[optB88-vdW] Sc2MgGeO6 in P2_1/c: theoretical minimum direct band gap = 4.466 eV
[PBE] SnSiO4 in C2: theoretical minimum direct band gap = 2.769 eV
[PBE0@PBE] Al4P2AsSb in Pmm2, uniaxial [001] strain of +3%, laterally clamped: theoretical minimum direct band gap = 2.001 eV
[HSE06+D3(BJ)] Be2HgCdSe4 in P3m1, keeping the CdHgBe2S4 lattice: theoretical minimum direct band gap = 1.855 eV
[PBEsol] NbTaK2O6 in P4/mmm, +2% equibiaxial strain in (001), other strain components zero: theoretical minimum direct band gap = 1.854 eV
[HSE06@PBE] 4H-SnS2 in P6_3mc: theoretical minimum direct band gap = 2.193 eV [observed: SnS2 (CdI2 type (C6), P-3m1): smallest direct gap 2.88 eV (direct transition, optical absorption)]
[HSE03] AlGaN2 in Cm: theoretical minimum direct band gap = 4.043 eV
[GW (G0W0 from PBE)] cubic perovskite PbSnO3 in Pm-3m, at 3 GPa: theoretical minimum direct band gap = 3.606 eV [observed: PbSnO3 (Fd-3m) at ambient pressure: band gap 2.8 eV (powder, UV-vis diffuse reflectance)]
[PBEsol] GaAlIn3As5 in Cm, uniaxial [010] strain of +1%, laterally clamped (remark: doubtful: the gap is so narrow that the bands may be crossed or inverted): theoretical minimum direct band gap = 0.085 eV
[PBE+D3(BJ)] epsilon-InSe in P-6m2, +2% biaxial strain in the (0001) plane, other dimensions held (remark: doubtful: the gap is so narrow that the bands may be crossed or inverted): theoretical minimum direct band gap = 0.033 eV [observed: unstrained InSe (P-6m2): band gap 1.31 eV (4 K, near-band-edge photoluminescence peak)]
[GW (G0W0 from LDA)] Sr2H2ClBr in P4mm, at 8 GPa: theoretical minimum direct band gap = 5.261 eV
[HSE06@PBE] olivine-type Al2MgS4, (010) plane strained biaxially by +2.25%: theoretical minimum direct band gap = 3.876 eV [observed: Al2MgS4 (Pnma): optical gap 4.33 eV (at 13 K, by optical absorption, on a single crystal)]